DFT results

1. tetragonal PbCaTi₂O₆ (P4/mmm, no. 123), 4.5 GPa: r2SCAN+rVV10 volume 11.5 Å³ per atom
2. orthorhombic TiZr₂O₆ (Immm, no. 71), 6 GPa: rigid-ion Morse (force field) volume 10.5 Å³ per atom
3. hexagonal Li3Sb (P63/mmc): MACE-MPA-0 (machine-learned potential) volume 19.6 Å³ per atom [expt.: volume = 19.88 Å³/atom (diffraction)]
4. Hf2CN (C2/m), C2/m order: PET-OMAD-S (machine-learned potential) volume 11.9 Å³ per atom
5. hexagonal B₂NP (P6̄m2, no. 187): r2SCAN+D3(BJ) volume 13.3 Å³ per atom
6. tetragonal ordered Ba₀.₅Ca₀.₅RuO₃ (P4/mmm, no. 123): SevenNet-l3i5 (machine-learned potential) volume 12.7 Å³ per atom
7. tetragonal KBiZr₂O₆ (I4̄2m, no. 121): GGA-PBEsol volume 13.6 Å³ per atom
8. orthorhombic ordered PbZr₀.₅Ti₀.₅O₃ (Pmm2, no. 25), uniaxial strain ∥ [001]: -2%: PET-OMat-S (machine-learned potential) volume 14.2 Å³ per atom